Within HSE06+D3(BJ), AgRb2SbI6 (P4/mmm) is found to have a theoretical band gap of 0.00 eV.

Within HSE06+D3(BJ), TiSiC2 (P3m1) is found to have a theoretical band gap of 1.91 eV.

Within HSE06@PBE, Mg2ZnO3 (P-3m1) is found to have a theoretical band gap of 4.97 eV.

Experimentally, unstrained LuAl2 (C15 (Cu2Mg type), Fd-3m) has a band gap of 0 eV (a metal, no gap). cubic Laves phase LuAl2 (Fd-3m) (on the lattice of ScAl2) was studied in PBE, where its theoretical band gap equals 0.00 eV.

When unstrained HfSe2 (P-3m1) is measured, the band gap is 1.1 eV. Within B3PW91, 1T-HfSe2 (P-3m1) (-1.6% biaxial strain in the (0001) plane) is found to have a theoretical band gap of 1.17 eV.

Experimentally, unstrained TiZrBa2O6 (alloy, Pm-3m) has a band gap of 3.3 eV (diffuse reflectance). Within WC, TiZrBa2O6 (P4mm) ((110)-plane biaxial strain: -2%) is found to have a theoretical band gap of 2.49 eV.

Within PBE, HfZrNb2N4 (Pmmm) is found to have a theoretical band gap of 0.00 eV.

As measured, unstrained ZnCdSe2 (alloy, F-43m) has a band gap of 2.1 eV (experimental value quoted from Adachi's 2009 compilation). Within WC, ZnCdSe2 (P3m1) ((0001) in-plane biaxial strain of +1%, no out-of-plane cell relaxation) is found to have a theoretical band gap of 0.75 eV.